Calculated properties

We ran HSE06, of the electrons alone, at long wavelengths on pyrochlore Cd2O7Ta2 and found that its birefringence is 0.000 and its index of refraction is 2.171.
When CdS2Zn in P-4m2, tetragonal is calculated with HSE06, the V/N is 22.6 Å3/atom.
We ran r2SCAN+U on As3CaCoO12Ti in R3c, rhombohedral and found that its formation enthalpy is -1.96 eV per atom.
When In2Te2Se in Cc (temperature: 600, bands: hse06, carriers: electrons, doping: 19) is calculated with strained cells' stresses (r2SCAN+rVV10), the P-wave modulus (AMSET input) is 41 GPa.
When antiperovskite CTlY3 is calculated with r2SCAN, the crystal density is 6.78 g/cm3, the formation energy with respect to competing phases is -163 meV atom⁻¹, the cohesive energy E_c is 5.05 eV per atom and the DOS at the Fermi level is 0.06 per eV per atom.
We ran HSE06 on Ag2MgSiTe4 in I-4, tetragonal (temperature: 300) and found that its κ_L along c at 300 K (HSE06, phonon BTE) is 1.19 W/mK.
When S2Sc2Te in P-3m1, trigonal is calculated with r2SCAN+D3, from the elastic constants, the polycrystalline P-wave velocity V_P is 5.13 km s⁻¹, the polycrystalline transverse sound velocity is 2.49 km s⁻¹ and the θ_D from the elastic constants C_ij is 284 K.
When B2OsW2 in Pnnm, orthorhombic (compare: mixture) is calculated with RPBE against the same mixture relaxed again, the RPBE reaction energy for formation from the competing phases is 31 meV atom⁻¹.
We ran r2SCAN+rVV10 on BeCsDyTe3 (010) in Cmcm, orthorhombic (remark: 4f levels left out) and found that its E_vac − E_VBM is 2.46 eV.
When Cs3F9Hg2K in P-3m1, trigonal is calculated with r2SCAN+rVV10 (remark: the magnetic order is undecided), the largest atomic magnetic moment is 0.17 Bohr magnetons, the saturation magnetisation μ_0M_s is 0.04 T, the spin polarization ratio at the Fermi energy (absolute value) is 100 % and the magnetic energy difference ΔE = E_other − E_FM (lowest-energy other order) is 1 meV per magnetic atom.
We ran r2SCAN on Mg2O8RaSb2 in R-3, rhombohedral and found that its lattice thermal conductivity κ_a at 300 K from r2SCAN BTE calculations is 1.91 W/mK, its κ_lat,b (300 K, BTE, r2SCAN) is 1.91 W/mK, its lattice contribution to the c-axis thermal conductivity at 300 K from Boltzmann transport theory at the r2SCAN level is 1.03 W/mK, its Λ_50 at 300 K (phonon BTE, r2SCAN) is 2.9 nm, its average lattice thermal conductivity κ_L at 300 K without isotope scattering (Boltzmann transport equation, r2SCAN) is 1.63 W/mK and its four-phonon (4ph) share of scattering among the phonons responsible for heat transport at 300 K from the Peierls–Boltzmann equation in r2SCAN is 15.8 %.
We ran r2SCAN+rVV10 on the (10-1) surface of NdSb3Te6 in P21/m (remark: 4f levels left out) and found that its E_vac − E_VBM is 4.56 eV.
When GeS4Zn2 in I-42m, tetragonal is calculated with r2SCAN, the formation enthalpy is -0.73 eV per atom.
When MnAuSn in F-43m is calculated with r2SCAN, the largest atomic magnetic moment is 4.25 Bohr magnetons, the saturation magnetisation μ_0M_s is 0.77 T, the spin polarization ratio at the Fermi energy (absolute value) is 24 % and the magnetic energy difference ΔE = E_other − E_FM (lowest-energy other order) is 112 meV per magnetic atom. Experiment gives it an ordered moment of 3.8 μB (for Mn) and a saturation moment per atom of 1.267 μB (saturation magnetisation).
We ran r2SCAN on S4SeZn5 (001) in I-4m2, tetragonal and found that its surface energy is 0.71 J/m².
When Ge2Se2Te in Cc, monoclinic is calculated with r2SCAN, the electronic dielectric permittivity ε_el (r2SCAN meta-GGA) is 7.00.
We ran r2SCAN on BFeSi (130) in Cmcm, orthorhombic and found that its work function Φ is 4.95 eV.
When Nb3S3Se (101) in P21/m, monoclinic is calculated with r2SCAN+rVV10, the surface energy is 1.08 J/m².
When C4Ta3Zr in R-3m, rhombohedral (spin-orbit: if heavy) is calculated with Ziman's formula (on r2SCAN's electron-phonon coupling, with PBEsol's spin-orbit correction), the phonon-limited TCR at 300 K (r2SCAN, including any SOC correction) is 0.408 % per K.
We ran r2SCAN+rVV10 on GaLiO6Si2 clinopyroxene in C2/c, monoclinic and found that its crystal density is 3.78 g/cm3, its formation energy with respect to competing phases is -3 meV atom⁻¹ and its cohesive energy E_c is 5.90 eV per atom.
When B2HfO6Pb in R-3, rhombohedral is calculated with r2SCAN, the V/N is 12.3 Å3/atom.
When O4SrU in R-3m, rhombohedral is calculated with HSE06, the magnetic moment is 0.00 μ_B/atom.
When GdH2Cl in R-3m is calculated with r2SCAN+rVV10, the V/N is 14.8 Å3/atom.
When the (01-13) surface of Mn6Co5Ge in P3m1 is calculated with r2SCAN, the surface energy is 2.28 J/m².